First-principles data

With DFT (LDA), we obtain for 2H β-GaSe (+2% [11-20] uniaxial strain, lateral dimensions fixed) a computed smallest direct gap of 0.629 eV. In the lab, unstrained GaSe (P63/mmc) shows a smallest direct gap of 1.97 eV (powder, diffuse reflectance).
Calculations on ScV2Al4 [I4/mmm] (at 8 GPa) with DFT-PBEsol yield a volume of 14.8 Å³ per atom.
With AM05, we obtain for CoFe3N4 [P-43m, cubic] (+1.5% biaxial strain parallel to (001), zero out-of-plane strain) a density of states within about 0.2 eV of the Fermi level of 0.585 states/eV per atom.
Calculations on YGa3 [I4/mmm] with DFT-r2SCAN (remark: doubtful: the cell is unstable against strain in DFT) yield an elastic constant C11 of 125.5 GPa, an elastic constant C12 of 41.18 GPa, an elastic constant C13 of 57.25 GPa, an elastic constant C33 of 133.1 GPa and an elastic constant C44 of 57.11 GPa.
Calculations on LaMg2Sr [Fm-3m, cubic] with DFT-PBEsol yield a density of 3.527 g/cm³, a mean distance to the nearest neighbour of 3.478 Å, a lattice constant a of 8.032 Å and a mean distance from the Sr site to its 8 nearest neighbours of 3.478 Å.
With TM, we obtain for Ga2Al6P6BiSb [Cm] (at 1.5 GPa) (remark: doubtful: the average over energy may be far from the value at the Fermi level itself, and can even change the other way) a density of states within about 0.4 eV of the Fermi level of 0.104 states/eV per atom.
With SCAN, we obtain for LaO3 [Cmcm, orthorhombic] a density of states within about 0.2 eV of the Fermi level of 0.203 states/eV per atom.
With MACE-MPA-0 (machine-learned potential), we obtain for PbHgAg2S2Te2 [C2, monoclinic] (+1% strain applied along the [010] axis) an energy relative to the unstrained cell of 0.136 meV/atom and a uniaxial stress, positive in tension of 0.142 GPa.
With DFT-PBEsol, we obtain for W3Ge [Pm-3n, cubic] a Poisson's ratio (Hill average) of 0.299, a longitudinal speed of sound in a polycrystal of 5.185 km/s, a transverse speed of sound in a polycrystal of 2.777 km/s and an elastic Debye temperature of 373.2 K.
With DFT-r2SCAN, we obtain for ScY3O6 [R3, rhombohedral] (+1.6% strain applied along the [0001] axis) (remark: doubtful) a hole mass (harmonic mean over directions) of 2.481 m_e.
Calculations on InGa6N3As4 [R3m] with DFT-HSE06 yield a computed band gap of 0.00 eV.
With PET-MAD-S 1.6 (machine-learned potential), we obtain for PdPt5Mo4 [P4/mmm, tetragonal] a formation energy of -0.29 eV per atom.
Calculations on FePtF6 [P-31c] (spins alternating (0001) planes) with DFT (LDA) (remark: doubtful: it includes the strain energy of another functional's geometry) yield an energy relative to the ferromagnetic start of 143.1 meV per Fe atom.
Calculations on InFe5 [P-3m1, trigonal] with PBEsol+DMFT yield a largest lasting moment of a d shell in the paramagnet of 2.214 μB and a largest instantaneous moment of a d shell of 2.548 μB.
With MACE-MPA-0 (machine-learned potential), we obtain for Cu3Ni2Y3 [P-62m, hexagonal] a lowest optical phonon at the zone centre (negative if imaginary) of 73.53 cm⁻¹.
With r2SCAN+D3(BJ), we obtain for W2VSnS8 [Imm2] (-2.25% biaxial strain in the (010) plane) a magnetic moment of 0.11 μB per atom.
Calculations on Fe2Sr2NaN3 [Cc, monoclinic] with DFT-HSE06 yield a magnetic moment of 0.00 μB per atom.
Calculations on PdNbTa [P4/nmm, tetragonal] with DFT-r2SCAN yield a density of states within about 0.2 eV of the Fermi level of 0.735 states/eV per atom.
Calculations on InAlGa6As7Sb [Cm, monoclinic] with DFT-PBEsol (remark: doubtful: the gap is so narrow that the bands may be inverted) yield an electron effective mass of 0.03 electron masses.
Calculations on Mg2Ti5 [C2/m, monoclinic] (+1.5% strain applied along the [010] axis) with DFT-r2SCAN yield a longest distance from Mg to its first shell of neighbours of 3.024 Å and a mean transverse strain of -0.594 %.
Calculations on V3Ti2N5 [P-6m2, hexagonal] with DFT-r2SCAN (remark: doubtful) yield a volume of 9.0 Å³ per atom.
With DFT-HSE06, we obtain for NiV [I41/amd, tetragonal] a computed band gap of 0.00 eV.
Calculations on PbCu2GeS2Se2 [C2, monoclinic] (in the unit cell of Cu2CdGeS2Se2) with DFT-HSE06 yield a computed band gap of 1.32 eV.
Calculations on CoFe3Si4 [R3, rhombohedral] ((0001)-plane biaxial strain: +2.4%) with OFR2 yield a magnetic moment of 0.37 μB per atom.
Calculations on GeSc2S4 [I-4m2, tetragonal] with PET-OMAD-S (machine-learned potential) yield a volume of 19.9 Å³ per atom.
With optPBE-vdW, we obtain for NiZr6Se2 [P-62m, hexagonal] a formation energy of -0.72 eV per atom.
With DFT (LDA), we obtain for InB4N2As3 [R3m, rhombohedral] a density of states within about 0.2 eV of the Fermi level of 0.111 states/eV per atom.
Calculations on Y2C3N6 [R-3c] (+3.6% biaxial strain in the (0001) plane) with PET-OMat-S (machine-learned potential) yield a volume of 17.4 Å³ per atom.
Calculations on HfLaSbO6 [P312, trigonal] ((11-20)-plane biaxial strain: -0.5%) with DFT-HSE06 yield a volume of 14.2 Å³ per atom.
With LAK, we obtain for Pb2FeTaO6 [Pmm2] (+2% uniaxial strain along [001], other dimensions held) (remark: not the ground state) a magnetic moment of 0.50 μB per atom.
Calculations on Al2SSe2 [Cc] (+0.5% uniaxial strain along [001]) with DFT (LDA) yield a computed smallest direct gap of 2.556 eV.
With MACE-MPA-0 (machine-learned potential), we obtain for Ba2Ru3O8 [C2/m] a shear modulus (Hill average) of 26.01 GPa, a Young's modulus (Hill average) of 71.88 GPa, a Poisson's ratio (Hill average) of 0.382, a longitudinal speed of sound in a polycrystal of 4.827 km/s, a transverse speed of sound in a polycrystal of 2.110 km/s and an elastic Debye temperature of 284.9 K.